Computed values

PET-OMat-S (machine-learned potential) run on AuScCa [P-62m, hexagonal] (remark: doubtful: it relaxed to a cell whose proportions differ from the given one's by over 8%) finished: volume = 25.2 Å³ per atom
GGA-PBEsol run on Ag3Ti3Hf3Hg2Mg [Cmm2, orthorhombic], under uniaxial strain of +0.5% in the [010] direction finished: volume = 18.6 Å³ per atom
rVV10 run on β-SnSe finished: volume = 28.2 Å³ per atom [measured: SnSe (Fm-3m): volume = 27.27 Å³/atom (diffraction)]
SevenNet-l3i5 (machine-learned potential) run on Cd2ZnTi [P4/mmm, tetragonal] finished: volume = 18.5 Å³ per atom
PET-OMat-S (machine-learned potential) run on Ni3Co3Ru [R3m, rhombohedral] finished: volume = 11.4 Å³ per atom
GGA-PBEsol run on CrUBa2O6 [Fm-3m, cubic] finished: volume = 14.0 Å³ per atom
r²SCAN+rVV10 run on SnCaCl4 [C2/m, monoclinic] finished: volume = 28.4 Å³ per atom
GGA-PBEsol run on Cd3Hg2Se4Te [Imm2] finished: volume = 29.5 Å³ per atom
r²SCAN+SOC run on Mg3Ir2Sc3 [P-62m, hexagonal] finished: volume = 19.7 Å³ per atom
CHGNet 0.3.0 (machine-learned potential) run on ZnCuNiY [R3m, rhombohedral], under uniaxial strain of -2% in the [11-20] direction finished: volume = 17.1 Å³ per atom
r2SCAN meta-GGA run on GaFe4Ti3 [P4/mmm, tetragonal], +4.5% equibiaxial strain in (001) finished: volume = 13.2 Å³ per atom
r2SCAN meta-GGA run on ordered PbS0.5Se0.25Te0.25 [R3m, rhombohedral], R3m ordered phase, 20% dissimilar pairs finished: volume = 29.3 Å³ per atom
GGA-PBEsol run on TiCo6Ge6 [P6/mmm] finished: volume = 12.5 Å³ per atom
GGA-PBEsol run on HfPbO3 [R3c, rhombohedral] finished: volume = 14.0 Å³ per atom [measured: HfPbO3 (Pbam): volume = 14.12 Å³/atom (diffraction)]
GGA-PBEsol run on AuIr2Zr [P4/mmm, tetragonal], under uniaxial strain of -1% in the [001] direction finished: volume = 15.9 Å³ per atom
r2SCAN meta-GGA run on moganite (SiO2), -1.6% equibiaxial strain in (010) finished: volume = 12.3 Å³ per atom [measured: unstrained SiO2 (C2/c): volume = 12.67 Å³/atom (298 K, diffraction)]